Simulation summary

| Compound | Space group | System | Method | Volume [A^3/atom] | lab value |
|---|---|---|---|---|---|
| Hf5Ti17Sb2O48 | P1, #1 | - | DFT-HSE06 | 11 | - |
| Mn11Fe2Co25 intermetallic | P-1, #2 | - | DFT-r2SCAN | 12 | - |
| hafnium zirconium iodide HfZrI8 | P2/c, #13 | - | DFT-r2SCAN | 44 | - |
| barium tantalum oxide BaTaO3 | P6_3/mmc, #194 | - | DFT-r2SCAN | 14 | - |
| ScPt3 intermetallic | P6_3/mmc, #194 | - | DFT-r2SCAN | 16 | ScPt3 (Pm-3m): volume 15.45 Å³/atom (diffraction) |
| Ni2Tl3 intermetallic | P-3m1, #164 | - | DFT-r2SCAN | 20 | - |
| Tl2HgCdInTa3O14 | C2/c, #15 | - | r2SCAN+rVV10 | 13 | - |
| Li7Au2 | P-3m1 | - | DFT-r2SCAN | 16 | - |
| Tc2Pt7 intermetallic | C2/m, #12 | - | DFT-r2SCAN | 15 | - |
| titanium tungsten nitride Ti30W7N39 | P-31m, #162 | - | DFT-r2SCAN | 10 | - |
| barium tungsten oxide BaW6O12 | I4/m, #87 | - | DFT-r2SCAN | 12 | - |
| Ta5SeS | I4mm, #107 | - | r2SCAN+rVV10 | 18 | - |
| CsBeSiH5 | Pnnm | - | DFT-r2SCAN | 18 | - |
| nickel iridium silicide NiIr3Si4 | R3, #146 | no spin | DFT-r2SCAN | 13 | - |
| LuAgSe2 | Pnma | - | DFT-r2SCAN | 25 | - |
| Sc3Hf3Hg2PbB8N | P3m1, #156 | - | DFT-r2SCAN | 13 | - |
| Ta3Si2B4 | Immm, #71 | - | DFT-r2SCAN | 11 | - |
| rubidium magnesium oxide Rb2MgO2 | Ibam, #72 | - | r2SCAN+rVV10 | 19 | - |
| Cu8Pt3IrTe7I8 | Cm, #8 | - | DFT-r2SCAN | 29 | - |
| lanthanum rhenium boride LaReB4 | Pbam, #55 | - | r2SCAN+rVV10 | 11 | - |
| calcium copper germanide CaCuGe3 | Pm-3n, #223 | - | DFT-r2SCAN | 19 | - |
| BaLaSc6Au8Ge8 | P3, #143 | - | DFT-r2SCAN | 20 | - |
| Y5Os4Ge10 | P4/mbm | - | DFT-r2SCAN | 19 | - |
| LuMo(PO4)3 | R-3, #148 | - | DFT-r2SCAN | 15 | - |